First-principles data

Formula & Space group & Functional & Result & experiment \\
\hline
pyrite-type palladium pernitride & Pa$\bar{3}$ & r²SCAN & free-carrier plasma energy without interband screening 1.63 eV; lowest plasmon excitation energy 6.59 eV; localised surface plasmon Q factor (−ε$_1$/ε$_2$) for 633 nm light 0.78; absorptance averaged over the solar spectrum in the opaque limit 31 %; VLT (10 nm film) 37 %; mean imaginary part of the interband dielectric function from 800 to 2500 nm 70 & - \\
Ca3Pt3Zn & Cmcm & r²SCAN & ε$_2$^inter(0.5 eV) 48; ε$_2$^inter(0.75 eV) 33; ε$_2$^inter(1 eV) 36; ε$_2$^inter(1.25 eV) 22; ε$_2$^inter(1.5 eV) 14; ε$_2$^inter(2 eV) 12 & - \\
CaMg$_{10}$Ag$_2$ & Fmmm & r²SCAN & ω$_p$ 5.30 eV; r.m.s. Fermi speed 7.00 ×10⁵ m/s; product of resistivity and mean free path 13.4 ×10⁻¹⁶ Ω m²; plasma frequency along the direction where it is lowest 5.21 eV; plasma frequency along the direction where it is highest 5.47 eV; resistivity scaling figure of merit ρλ for the best axis 13.2 ×10⁻¹⁶ Ω m² & - \\
NaPaN$_2$ & R$\bar{3}$m & HSE06 & calculated bandgap 3.5 eV & - \\
Y2VPt9 & P4/mmm & r²SCAN & principal component of the electric field gradient at the yttrium site 0.56 ×10²¹ V/m²; asymmetry parameter η of the Y EFG tensor 0.00; principal component of the electric field gradient at the vanadium site -3.25 ×10²¹ V/m²; asymmetry parameter η of the V EFG tensor 0.00; absolute value of eQV_zz/h at the vanadium nucleus 4.08 MHz; frequency of the uppermost V NQR line 0.875 MHz & - \\
Rb$_2$SnBr$_3$Cl & Immm & r²SCAN+rVV10 & volume per atom 38 Å³ per atom & - \\
NiCO3 & Pna21 & r²SCAN+U shifted to the HSE06 gap & refractive index extrapolated to infinite wavelength 1.78; electronic part of the relative permittivity (ε$_{el}$) 3.15; refractive index at a wavelength of 589 nm 1.80; double refraction at long wavelengths 0.092; 589 nm birefringence 0.098; Abbe no. 41 & NiCO3 (R-3c): refractive index 1.93 (at 589 nm, in the basal plane, optical examination in visible light) \\
AgRh$_2$Te$_4$ & Fd$\bar{3}$m & r²SCAN+rVV10 & D(E$_F$) 0.41 per eV per atom & - \\
Fe7Sb10O18Br8 & P-1 & HSE06 & calculated minimum direct energy gap 2.66 eV; calculated E$_g$^SOC 2.64 eV & - \\
Ta$_2$Pd$_3$Se$_8$ & Pbam & r²SCAN with spin–orbit coupling & hole-band spin splitting 0.00 meV; spin-splitting parameter α of the valence band 0.00 eV Å; conduction-band spin splitting Δ$_c$ 0.00 meV; spin-splitting coefficient α for conduction electrons 0.00 eV Å & - \\
CsYSeS & P63mc & r²SCAN+rVV10 & average volume of cesium atoms by Bader partitioning 35.7 Å^3; average volume of yttrium atoms by Bader partitioning 15.1 Å^3; average volume of selenium atoms by Bader partitioning 36.6 Å^3; average volume of sulfur atoms by Bader partitioning 33.4 Å^3 & - \\
BaZrF6 & Cmme & r²SCAN & average Ba Bader charge 1.77 e; average Zr Bader charge 2.90 e; average F Bader charge -0.78 e & - \\